Calculated properties

- GeZrO₄ (space group P2₁/m), +2% uniaxial strain along [010]: SevenNet-l3i5 (machine-learned potential) energy relative to the unstrained cell 2.288 meV/atom, uniaxial stress, positive in tension 2.994 GPa
- BSb (space group P6₃/mmc): LDA lowest optical phonon at the zone centre (negative if imaginary) -83.73 cm⁻¹
- ordered Sn₀.₅Si₀.₅S₀.₅Se₁.₅ (space group P3m1): LDA (remark: doubtful: it includes the strain energy of another functional's geometry) formation energy -0.39 eV/atom
- CuAgSc₂Cl₈ (space group P4̄), +3% biaxial strain in the (110) plane: PBEsol (remark: doubtful) hole mass (harmonic mean over directions) 6.668 m_e
- TiO₂ (space group P3₁21): PBE (remark: doubtful) hole mass (harmonic mean over directions) 1.695 m_e [expt.: TiO2 (anatase, I41/amd): hole mass = 0.8 m_e]
- Mg5ZnS6 (space group C2/m): PBEsol formation energy -1.33 eV/atom
- HfGeO₄ (space group I4₁md): optB86b-vdW hole mass (harmonic mean over directions) 1.780 m_e
- defect chalcopyrite Ga₂HgS₄ (space group I4̄): HSE06@PBE theoretical smallest direct gap 2.620 eV [expt.: smallest direct gap = 2.84 eV (thiogallate, 300 K, optical)]
- tetradymite-type Sb₂SeTe₂: SevenNet-l3i5+D3(BJ) (machine-learned potential) volume 29.6 Å³/atom [expt.: volume = 30.32 Å³/atom (302 K, diffraction)]
- MnB₂VO₆ (space group R3̄), +3.38% shear strain between [11-20] and [1-100]: PBEsol density of states within about 0.2 eV of the Fermi level 0.428 states/eV per atom, spin polarisation near the Fermi level 100 %, largest spin moment on one atom 4.104 μB, energy relative to the unstrained cell 3.171 meV/atom, shear stress 3.386 GPa
- ordered Sn₀.₅Si₀.₅O₂ (space group F4̄3m): PBE shear modulus (Hill average) 21.74 GPa, Young's modulus (Hill average) 60.97 GPa, elastic constant C11 118.8 GPa, elastic constant C12 96.70 GPa, elastic constant C44 34.14 GPa
- GaIn₂Sb₃ (space group I4̄m2): PBEsol formation energy -0.07 eV/atom
- Zn₄RbAs₃ (space group P4/mmm), +0.75% biaxial strain in the (001) plane: r2SCAN energy relative to the unstrained cell 0.787 meV/atom, mean in-plane stress, positive in tension 0.743 GPa
- LuLaO₃ (space group P3m1): PBE formation energy -3.36 eV/atom
- TiKPCl (space group R3m): MACE-MPA-0 (machine-learned potential) elastic constant C11 19.03 GPa, elastic constant C12 73.78 GPa, elastic constant C13 29.18 GPa, elastic constant C33 75.39 GPa, elastic constant C44 7.44 GPa
- HgMg3S2Se2 (space group Pmm2): PBEsol (remark: doubtful) hole mass (harmonic mean over directions) 0.497 m_e
- ordered In₀.₅Ga₀.₅N (space group Cm), -0.5% uniaxial strain along [010]: PBEsol (remark: doubtful: the gap is so narrow that the bands may be inverted) electron effective mass 0.06 m_e
- rock-salt ZnO: PBE+D3(BJ) density 6.829 g/cm³, lattice constant a 4.294 Å [expt.: density = 6.91 g/cm³ (rock salt), a = 4.27 Å (rock salt, 298 K, high-pressure phase, extrapolated to zero pressure, high-pressure X-ray diffraction)]
- Co₃O₄ (space group Fd3̄m): PBEsol volume 9.1 Å³/atom [expt.: volume = 9.37 Å³/atom (diffraction)]
- HgAuPd₂ (space group Fm3̄m): vdW-DF-cx theoretical band gap 0.00 eV
- HfWS₄ (space group P3̄m1), on the lattice of WMoS4: r2SCAN density of states within about 0.4 eV of the Fermi level 0.110 states/eV per atom
- AlCoRu (space group Cmcm): PBEsol magnetic moment 0.63 μB/atom
- NiCoGeSi (space group Pm): MACE-MPA-0 (machine-learned potential) (remark: without LO-TO splitting) highest zone-center phonon 338 cm-1
- MnCuO₂ (space group C2/m): HSE06 (remark: not the ground state) largest spin moment on one atom 3.355 μB [expt.: ordered moment = 3.03 μB (for Mn, roughly, at 4 K, by neutron diffraction, on a powder)]
- ScInGa2O6 (space group R3), at 12 GPa: PBEsol change in volume -5.820 %
- Pt2Ni2SiGe3 (space group Pm), +1% uniaxial strain along [001]: PBE volume 15.2 Å³/atom
- ordered Sn₀.₅Si₀.₅C (space group P6₃mc), +4.5% shear strain between [1-100] and [0001]: PBE hole mass (harmonic mean over directions) 0.471 m_e, energy relative to the unstrained cell 7.782 meV/atom, shear stress 4.123 GPa
- Li3N (space group P6/mmm), +1% biaxial strain in the (0001) plane: HSE06 theoretical smallest direct gap 2.163 eV
- Cd3MgTe4 (space group Cmmm): PBE+D4 density of states within about 0.2 eV of the Fermi level 0.338 states/eV per atom
- orthorhombic perovskite ZrSrO₃ (space group Pnma), +1.5% uniaxial strain along [010], other dimensions held: rigid-ion Morse (force field) energy relative to the unstrained cell 2.945 meV/atom, uniaxial stress, positive in tension 4.397 GPa
- AlGa₂ScSe₆ (space group R3): LDA bulk modulus 79 GPa
- CsInO2 (space group P63/mmc), at 4 GPa: PBE volume 16.9 Å³/atom